{"compound": "Ba3As2Si2", "space_group": "Immm", "method": "PET-OMat-S (machine-learned potential)", "V/N [Å^3/atom]": 30.7}
{"compound": "TiW3Si2C6", "space_group": "P3m1", "method": "PBEsol", "V/N [Å^3/atom]": 11.9}
{"compound": "Fe2Co2Cu5Au3", "space_group": "Cm", "method": "MACE-MPA-0 (machine-learned potential)", "V/N [Å^3/atom]": 13.6}
{"compound": "Rb2SrSn2Te4", "space_group": "C2/m", "method": "MACE-MPA-0 (machine-learned potential)", "V/N [Å^3/atom]": 40.2}
{"compound": "AgCuAl2Se4", "space_group": "Pmm2", "method": "r2SCAN", "V/N [Å^3/atom]": 23.0}
{"compound": "MnNi2", "space_group": "P21/m", "system": "+3% uniaxial strain along [100]", "method": "PBEsol", "V/N [Å^3/atom]": 10.9}
{"compound": "RbCdCO3F", "space_group": "P-6m2", "method": "BLYP", "V/N [Å^3/atom]": 15.9, "expt.": "RbCdCO3F (P-6c2): volume 15.23 Å³/atom (293 K, diffraction)"}
{"compound": "CoNiCu4Al4", "space_group": "Cm", "system": "-1% uniaxial strain along [001]", "method": "PET-OMat-S (machine-learned potential)", "V/N [Å^3/atom]": 13.2}